Crystal	Symmetry	System	experiment	Theory	Remark	Result
Ga$_{3}$Te$_{4}$	Fd$\bar{3}$m, #227	-	-	PET-MAD-S 1.6 (machine-learned potential)	-	enthalpy of formation -0.24 eV atom⁻¹
cubic MgCoTi4O8	F-43m	-	-	MACE-MPA-0 (machine-learned potential)	without LO-TO splitting	highest optical phonon frequency at Γ 583 cm^-1
SnBi$_{4}$Te$_{7}$	P$\bar{3}$m1, #164	-	-	rev-vdW-DF2	-	calculated E$_{gap}$ 0.31 eV
trigonal Mo3ReS5Se3	P3m1	-1.6% biaxial strain in the (0001) plane	-	PBE+D3(BJ)	doubtful: the cells may be in different spin or electronic states, so their differences needn't come from the stated change	DOS within ~0.4 eV of E$_{F}$ 0.252 states/eV per atom; ΔE vs. the undeformed cell 6.484 meV/atom
Al$_{3}$V$_{2}$As$_{3}$	R32, #155	spin-paired calculation	-	GGA-PBE	-	DOS within ~0.2 eV of E$_{F}$ 0.976 states/eV per atom
Al$_{3}$As$_{2}$Sb	P3m1, #156	ε$_{biax}$ = +1% in the (10$\bar{1}$0) plane	-	r²SCAN	-	c lattice constant 10.24 Å; mass density 3.851 g/cm3; mean nearest-neighbour (NN) spacing 2.504 Å; min. Al–1NN distance 2.478 Å; maximum first-shell bond length around aluminum 2.679 Å; (10$\bar{1}$0) out-of-plane strain -0.609 %
spinel iron chromite	-	-2% axial strain in the [110] direction	unstrained FeCr2O4 (Fd-3m): volume 10.50 Å³/atom (diffraction)	PET-OMat-S (machine-learned potential)	-	volume per atom 11.1 Å^3/atom
Sn$_{3}$GeO$_{8}$	Pmmm, #47	-	-	BLYP	-	calculated minimum vertical band gap 0.525 eV